Calculated properties

When monoclinic HfSeTe (P2/m, no. 10) is calculated with MACE-MPA-0+D3(BJ) (machine-learned potential) (remark: without LO-TO splitting), the highest-frequency Γ mode without LO–TO splitting is 191 1/cm.
We ran r²SCAN on tetragonal CsCeO<sub>2</sub> (P4/mmm, no. 123) (+2% axial strain in the [001] direction) (remark: doubtful: the run may have ended in a false, metastable or unconverged electronic or spin state) and found that its density of states within about 0.2 eV of the Fermi energy is 0.914 states/eV per atom, its Fermi velocity averaged over the Fermi surface is 1.511 10⁵ m/s, its spin polarisation in the vicinity of the Fermi level is 73.99 % and its largest atomic spin magnetic moment is 0.327 μB.
When orthorhombic In<sub>2</sub>GaNAs<sub>2</sub> (Imm2, no. 44) is calculated with r²SCAN, the calculated energy band gap is 0.00 eV.
When a nanosheet of Ge<sub>4</sub>NH<sub>4</sub>Cl is calculated with GGA-PBE (remark: doubtful), the ionization potential is 4.47 eV.
When tetragonal CdPbO<sub>2</sub> (P4mm, no. 99) is calculated with GGA-PBE (remark: doubtful), the average electron effective mass is 0.72 m_0.
We ran GGA-PBE on monoclinic PdCo<sub>3</sub>Ge<sub>4</sub> (Pm, no. 6) and found that its ρ is 8.461 g/cc, its mean distance to the closest neighbouring atom is 2.377 Å, its cell length a is 5.440 Å, its unit cell dimension b is 3.349 Å, its c is 6.180 Å and its interaxial angle β in the conventional cell is 90.53 °.
We ran GGA-PBE on hexagonal ScTlS<sub>2</sub> (P6<sub>3</sub>/mmc, no. 194) ((10-10) plane strained biaxially by +1.2%) (remark: without LO-TO splitting) and found that its highest-frequency Γ mode without LO–TO splitting is 346 1/cm.
As measured, Mo (Im-3m) has a volume of 15.59 Å³/atom (diffraction). We ran r²SCAN on body-centered cubic molybdenum and found that its V/N is 15.7 Å³/atom.
When cubic MgPtAgGa (F-43m, no. 216) (external pressure of 4 GPa) is calculated with GGA-PBEsol, the V/N is 15.4 Å³/atom.
When hexagonal Cu<sub>2</sub>Cd<sub>5</sub> (P6<sub>3</sub>/mmc, no. 194) (+1.5% [0001] uniaxial strain, lateral dimensions fixed) is calculated with GGA-PBE, the density of states within about 0.4 eV of the Fermi energy is 0.264 states/eV per atom.
We ran HSE06@PBE on orthorhombic MgZr<sub>2</sub>O<sub>5</sub> (Cmcm, no. 63) ((001) plane strained biaxially by +0.75%) and found that its calculated minimum vertical band gap is 6.508 eV.
We ran GGA-PBEsol on C15b MgGdNi<sub>4</sub> (remark: doubtful: the average over energy may be far from the value at the Fermi level itself, and can even change the other way) and found that its density of states within about 0.2 eV of the Fermi energy is 0.894 states/eV per atom.
In the lab, TaS2 (P63/mmc) shows a volume of 19.18 Å³/atom (diffraction). When 2H-tantalum disulphide (P6<sub>3</sub>/mmc, no. 194) is calculated with PBE+D3(BJ), the V/N is 18.4 Å³/atom.
When orthorhombic NbWGeSi<sub>3</sub> (Amm2, no. 38) ((100) plane strained biaxially by +1.2%) is calculated with GGA-PBEsol, the V/N is 14.6 Å³/atom.
When BaCaRu2O6 (P4/mmm) (on the lattice of BaPbRu2O6) is calculated with GGA-PBE (remark: doubtful), the density of states within about 0.2 eV of the Fermi energy is 0.504 states/eV per atom.
When YSe (Fm-3m) at ambient pressure is measured, the volume is 23.76 Å³/atom (diffraction). When rock-salt YSe (Fm-3m) (at 1 GPa) is calculated with r²SCAN, the V/N is 23.6 Å³/atom.
We ran GGA-PBE on trigonal HfZr<sub>2</sub>Ti<sub>3</sub>N<sub>6</sub> (P3m1, no. 156) ((11-20) plane strained biaxially by +1%) and found that its ε<sub>zz</sub> (z normal to the (11-20) plane) is -0.658 %.
When tetragonal FePtNi<sub>6</sub> (P4/mmm, no. 123) is calculated with PET-OMat-S (machine-learned potential), the Voigt–Reuss–Hill shear modulus is 89.16 GPa, the Young's modulus E in the Hill approximation is 231.8 GPa, the second-order elastic constant C<sub>11</sub> is 264.7 GPa, the second-order elastic constant C<sub>12</sub> is 158.2 GPa, the second-order elastic constant C<sub>13</sub> is 155.5 GPa and the second-order elastic constant C<sub>33</sub> is 269.7 GPa.
When monoclinic Bi<sub>2</sub>TaPO<sub>8</sub> (Cm, no. 8) is calculated with GGA-PBEsol, the calculated minimum vertical band gap is 3.054 eV.
When rhombohedral ordered Na<sub>0.5</sub>Li<sub>0.5</sub>TaO<sub>3</sub> (R3, no. 146) (-3% axial strain in the [11-20] direction) is calculated with PET-OMAD-S (machine-learned potential), the V/N is 11.1 Å³/atom.
We ran PBE+D3(BJ) on rhombohedral ScSb<sub>3</sub>Se<sub>4</sub>Te<sub>2</sub> (R3m, no. 160) (+2% [0001] uniaxial strain, lateral dimensions fixed) (remark: doubtful: the gap is so narrow that the bands may be inverted) and found that its average electron effective mass is 0.15 m_0.
When tetragonal La<sub>2</sub>FeCoSi<sub>2</sub> (P-4m2, no. 115) (-1.5% biaxial strain parallel to (100), zero out-of-plane strain) is calculated with GGA-PBE, the mean distance to the closest neighbouring atom is 2.545 Å, the minimum first-shell distance around La is 3.022 Å and the maximum distance from La to its first-shell neighbors is 3.453 Å.
We ran PET-MAD-S 1.6+D3(BJ) (machine-learned potential) on orthorhombic ordered Sn<sub>0.5</sub>Si<sub>0.25</sub>Ge<sub>0.25</sub>O<sub>2</sub> (Pmmm, no. 47) (+0.5% axial strain in the [100] direction) and found that its E<sub>strained</sub> − E<sub>unstrained</sub> is 0.299 meV per atom and its uniaxial stress (+ tensile, − compressive) is 1.847 GPa.
When rhombohedral ordered Ge<sub>1.5</sub>Si<sub>1.5</sub>N<sub>4</sub> (R3, no. 146) is calculated with HSE06@PBE, the calculated minimum vertical band gap is 4.430 eV.